Simulation summary

ordered Ba$_{0.5}$Ca$_{0.5}$CuAg in P$\bar{3}$m1
functional: PBEsol
atomic volume: 23.0 Å3/atom

IrLaOSi in P4/nmm
functional: r²SCAN
E$_{form}$: -2.00 eV atom⁻¹

ordered Li$_3$Sb$_{0.25}$As$_{0.75}$ in Pm$\bar{3}$m
functional: HSE06
calculated VBM–CBM gap: 1.56 eV

AuGe$_4$Ni$_4$PdRh$_2$ in I4mm, (001) biaxial strain, ε$_∥$ = +1.6%, ε$_⊥$ = 0
functional: rev-vdW-DF2
calculated VBM–CBM gap: 0.00 eV

Pb3P4 in P-43m
functional: PET-OMAD-S (machine-learned potential)
modulus of rigidity (Hill average): 13.47 GPa
Young's modulus (Voigt–Reuss–Hill average): 33.09 GPa
elastic stiffness constant C$_{11}$: 32.77 GPa
elastic stiffness constant C$_{12}$: 14.09 GPa
elastic stiffness constant C$_{44}$: 17.21 GPa
Hill-averaged Poisson ratio: 0.229

C$_3$Si$_2$Ti in P3m1
functional: TM
hole effective mass m$_h$* harmonically averaged over directions: 0.768 m_e

BaO$_2$ in Immm
functional: r²SCAN
calculated VBM–CBM gap: 2.53 eV

Mg$_3$S$_5$Sn$_3$Te in P3m1
functional: PBEsol
lowest optical phonon frequency at Γ (imaginary shown as negative): -27.93 cm^-1

ZnCN2 in I-42d, -0.5% uniaxial strain along [110]
functional: DD-r2SCANH
calculated VBM–CBM gap: 6.09 eV
experiment: unstrained ZnCN2 (I-42d): band gap = 4.32 eV (indirect gap)

Ga$_7$N$_3$P$_4$ in R3m
functional: r²SCAN
mass per unit volume: 4.759 g cm⁻³
average nearest-neighbor distance: 2.104 Å
a: 3.577 Å
unit-cell edge length c: 61.78 Å
average distance from the N site to its 4 nearest neighbors: 2.091 Å

I$_2$O$_6$RbTl in Pm
functional: r²SCAN
hole effective mass m$_h$* harmonically averaged over directions: 0.885 m_e

TiVGe in I4/mmm
functional: MACE-MPA-0 (machine-learned potential)
incompressibility: 151 GPa

NiAuSn2 in P-3m1
functional: PBEsol+DMFT
largest persistent d-electron local moment in the paramagnet: 0.072 Bohr magnetons
maximum equal-time d-shell moment: 0.957 Bohr magnetons
quasiparticle mass enhancement factor m*/m$_b$: 1.145

K5H4Cl in Immm
functional: SevenNet-0 (machine-learned potential)
atomic volume: 25.6 Å3/atom

β-BeO, (100)-plane biaxial strain: +1.2%
functional: PBEsol+D3(BJ)
calculated VBM–CBM gap: 7.17 eV
experiment: unstrained BeO (P63mc): band gap = 10.6 eV

ordered Ge$_{0.75}$Sn$_{0.25}$Te in I$\bar{4}$2m
functional: r²SCAN
remark: doubtful: it relaxed to a cell whose proportions differ from the given one's by over 8%
lowest optical phonon frequency at Γ (imaginary shown as negative): -62.71 cm^-1

CrTi$_2$ in Cmcm, (001)-plane biaxial strain: -0.5%
functional: r²SCAN
lowest optical phonon frequency at Γ (imaginary shown as negative): 118.1 cm^-1

CHf$_2$N$_3$Ta$_2$ in Pmmm
functional: PBEsol
incompressibility: 305 GPa

InSbSn in P6$_3$mc
functional: HSE06
lowest optical phonon frequency at Γ (imaginary shown as negative): 45.11 cm^-1

Cd$_5$La in P6/mmm
functional: HSE06
lowest optical phonon frequency at Γ (imaginary shown as negative): 10.90 cm^-1

Sr3PbSe4 in P4/mmm, +1% biaxial strain in the (001) plane
functional: r²SCAN
lowest optical phonon frequency at Γ (imaginary shown as negative): -30.26 cm^-1
ε$_∞$ (isotropic average): 6.701
zero-frequency electronic refractive index (directional average): 2.589

Mo$_7$Ta in Cmmm
functional: r²SCAN
electrical resistivity at 300 K: 5.1 μΩ-cm

AgTlS in Pnma
functional: HSE06
calculated smallest valence-to-conduction band gap at the same k-point: 1.088 eV

Al$_2$O$_3$ in P6$_3$/mmc, under 8 GPa pressure
functional: rSCAN
atomic volume: 8.7 Å3/atom
experiment: Al2O3 (R-3c) at ambient pressure: volume = 8.48 Å³/atom (diffraction)